## CuSnGeO5 [C2/c], on the lattice of CdSnGeO5
r2SCAN meta-GGA results
net moment: 0.12 μB per atom

## cubic GeHfO3 [Pm-3m], at 12 GPa
HSE06 hybrid DFT results
mean electron mass: 0.29 electron masses

## rhombohedral lead zinc telluride PbZnTe2 [R3m], -1% biaxial strain in the (0001) plane
HSE06+D3 results
strain normal to the (0001) plane: 0.951 %

## tetragonal TiSiC2 [P-4m2]
MS2 results
theoretical smallest direct gap: 0.848 eV

## C8H7NO2 [P21]
rVV10 results
remark: without LO-TO splitting
top optical phonon: 3255 cm⁻¹

## trigonal Pt3Pd2Cu intermetallic [P-3m1]
r2SCAN meta-GGA results
reflectance at 589 nm: 72.39 %
refractive index at 589 nm: 1.999
extinction coefficient at 589 nm: 4.468
refractive index at 193 nm: 1.313
extinction coefficient at 193 nm: 1.478

## tetragonal Ti2MoRh intermetallic [P4/mmm], P4/mmm order with 67% unlike pairs
DFT (PBEsol) results
volume: 14.7 Å³ per atom

## rhombohedral GaBPAs [R3m]
GW (G0W0 from r2SCAN) results
theoretical smallest direct gap: 2.086 eV

## hexagonal magnesium gallium nitride Mg3GaN3 [P63/mmc]
DFT (PBEsol) results
volume: 13.8 Å³ per atom

## tetragonal ZrCdAl2 intermetallic [P4/mmm]
MACE-MPA-0 (machine-learned potential) results
lowest optical phonon at the zone centre (negative if imaginary): 121.1 cm⁻¹

## NaLuTe2 [R-3m]
vdW-DF-C09 results
shear modulus (Hill average): 20.33 GPa
Young's modulus (Hill average): 50.19 GPa
elastic constant C11: 75.06 GPa
elastic constant C12: 18.54 GPa
elastic constant C13: 16.68 GPa

## tetragonal Fe5GaZn2 intermetallic [P4/mmm]
DFT (PBEsol) results
volume: 11.8 Å³ per atom

## tetragonal CS2 [P42/mnm]
HSE06+BSE results
binding energy of the lowest direct exciton: 2.869 eV
energy of the lowest bright exciton: 3.226 eV

## trigonal silver indium selenide AgInSe2 [P3m1]
DFT (PBEsol) results
lowest optical phonon at the zone centre (negative if imaginary): 24.86 cm⁻¹

## full-Heusler Co2MnGa, -2.4% uniaxial strain along [110]
WC results
density of states within about 0.2 eV of the Fermi level: 0.531 states/eV per atom
mean Fermi velocity: 1.906 10⁵ m/s
spin polarisation near the Fermi level: 79.13 %
largest spin moment on one atom: 2.542 μB
magnetocrystalline anisotropy (positive for an easy axis): -0.012 meV/atom
magnetocrystalline anisotropy per volume (positive for an easy axis): -0.171 MJ/m³
measured: unstrained Co2MnGa (L21, Fm-3m): ordered moment = 3 μB (for Mn)

## rhombohedral potassium erbium oxide KErO2 [R-3m], -0.8% uniaxial strain along [0001]
PET-OMat-S (machine-learned potential) results
energy relative to the unstrained cell: 0.447 meV/atom
uniaxial stress, positive in tension: -1.103 GPa

## tetradymite-type Bi2Te2Se, +3% uniaxial strain along [11-20]
HSE06+D3 results
lattice constant c: 30.25 Å
density: 7.602 g/cm³
mean distance to the nearest neighbour: 3.039 Å
shortest distance from Se to its first shell of neighbours: 3.083 Å
longest distance from Se to its first shell of neighbours: 3.106 Å
mean transverse strain: -1.038 %
measured: unstrained Bi2Te2Se (R-3m): a = 4.28, c = 29.86 Å; unstrained Bi2Te2Se (kawazulite, R-3m): density = 8.08 g/cm³ (calculated from X-ray cell)

## monoclinic manganese palladium antimonide MnPdSb4 [P2/m], spins up-down-up-down
HSE06 hybrid DFT results
net moment: 0.00 μB per atom

## rhombohedral CdSiN2 [R-3m]
MACE-MPA-0 (machine-learned potential) results
energy of formation: 0.41 eV per atom

## YCoGeSi [Cmcm]
PET-OMat-S (machine-learned potential) results
remark: without LO-TO splitting
top optical phonon: 345 cm⁻¹

## monoclinic silver gold gallium antimonide Ag2Au6GaSb [C2]
OFR2 results
remark: doubtful: it includes the strain energy of another functional's geometry
energy of formation: -0.01 eV per atom

## KAgC2N2 [R-3m]
DFT (PBEsol) results
remark: without LO-TO splitting
top optical phonon: 2192 cm⁻¹
measured: KAgC2N2 (P-31c): highest zone-centre phonon = 2159 cm⁻¹ (single crystal, 295 K, Raman)

## tetragonal Sr2Ti2Sb2OF2 [I4/mmm], +2.25% biaxial strain in the (001) plane
PBEsol+U results
density of states within about 0.2 eV of the Fermi level: 0.399 states/eV per atom

## mu-Nb6Co7
PBEsol+SOC results
net moment: 0.14 μB per atom

## rhombohedral AgAl4 intermetallic [R-3m], -3.6% uniaxial strain along [1-100]
DFT (PBEsol) results
density of states within about 0.2 eV of the Fermi level: 0.319 states/eV per atom
energy relative to the unstrained cell: 5.949 meV/atom
uniaxial stress, positive in tension: -3.811 GPa

## rhombohedral strontium vanadium oxide Sr3V2O8 [R-3m], +2% biaxial strain in the (10-10) plane
HSE06 hybrid DFT results
strain normal to the (10-10) plane: -1.882 %

## tetragonal ordered AlAs0.8Sb0.2 [I-4]
r2SCAN meta-GGA results
volume: 24.1 Å³ per atom

## orthorhombic IrSBr [Pmmn]
HSE06+D3(BJ) results
remark: doubtful: it includes the strain energy of another functional's geometry
energy of formation: -0.61 eV per atom

## Ti2Mo5 [R-3m]
DFT-LDA results
density of states within about 0.2 eV of the Fermi level: 0.766 states/eV per atom

## orthorhombic niobium vanadium silicide NbV2Si [Ama2], -0.5% biaxial strain in the (100) plane
PET-MAD-S 1.6 (machine-learned potential) results
energy relative to the unstrained cell: 0.724 meV/atom
mean in-plane stress, positive in tension: -1.617 GPa

## monoclinic ordered GeTe0.5S1.5 [C2], +1% uniaxial strain along [010]
HSE06 hybrid DFT results
theoretical smallest direct gap: 2.803 eV
median energy of the optical transitions: 6.152 eV

## tetragonal ZrSnSi2O8 [I-4], -1.5% biaxial strain in the (001) plane
r2SCAN meta-GGA results
volume: 9.7 Å³ per atom